Computed values

K5CuBi2 (space group R-3m)
functional: PET-OMat-S (machine-learned potential)
E_f: -0.3 eV/atom

indium nitride (InN) (space group No. 136), (001) plane strained biaxially by -0.5%
functional: hybrid DFT (HSE06)
calculated E_g^dir: 0.875 eV
E(ε) − E(0): 0.548 meV atom⁻¹
average in-plane stress (tensile positive): -0.933 GPa
measured: unstrained InN (P63mc): band gap 0.67 eV

C5FeO5 (space group No. 15), at 6 GPa
functional: r²SCAN+D3(BJ)
volumetric change: -20.84 %

trifluoroiodomethane (CIF3) (space group No. 36), (010) plane strained biaxially by +0.75%
functional: PBEsol+D3
E(ε) − E(0): 0.137 meV atom⁻¹
average in-plane stress (tensile positive): 0.149 GPa

ZrTi5S8 (space group Cmmm)
functional: MACE-MPA-0 (machine-learned potential)
incompressibility: 68 GPa

Cu2NiAl3 (space group No. 123)
functional: PET-OMat-S (machine-learned potential)
incompressibility: 132 GPa

C14H24Ge2 (space group No. 12)
functional: HSE06+D3
cell volume per atom: 10 Å^3/atom

AgCo4Ni3 (space group No. 156), (0001) biaxial strain, ε_∥ = -2.25%, ε_⊥ = 0
functional: EAM (force field)
E(ε) − E(0): 14.47 meV atom⁻¹
average in-plane stress (tensile positive): -9.268 GPa

VWMnGe (space group No. 216)
functional: DFT (r2SCAN)
remark: not the ground state; doubtful
mass per unit volume: 11.28 g/cc
avg. NN distance r_NN: 2.588 angstrom
lattice constant a: 5.976 angstrom
average distance from the W site to its 8 nearest neighbors: 2.588 angstrom

MnFePtNi9 (space group P4mm), -3.6% biaxial strain in the (001) plane
functional: DFT-PBEsol
calculated energy gap: 0.0 eV

antifluorite Rb2O (space group Fm-3m), at 1 GPa
functional: evGW@r²SCAN
calculated energy gap: 3.7 eV

Pb3BiO6 (space group No. 148)
functional: hybrid DFT (HSE06)
density of states within about 0.2 eV of the Fermi energy: 0.091 states/eV per atom

wurtzite ZnSe (space group P63mc), -3% uniaxial strain along [11-20]
functional: SOGGA11
cell volume per atom: 24 Å^3/atom
measured: unstrained ZnSe (P63mc): volume 22.39 Å³/atom (diffraction)

Ru2AgCu3 (space group No. 38), ε_[001] = +1.5%, uniaxial
functional: HISS
density of states within about 0.2 eV of the Fermi energy: 0.491 states/eV per atom
E(ε) − E(0): 1.405 meV atom⁻¹
axial stress under uniaxial loading (tensile positive): 2.145 GPa

BiSF (space group No. 186)
functional: rev-vdW-DF2
E_f: -1.3 eV/atom

Bi5As4Se (space group No. 71)
functional: r²SCAN-L
density of states within about 0.2 eV of the Fermi energy: 0.412 states/eV per atom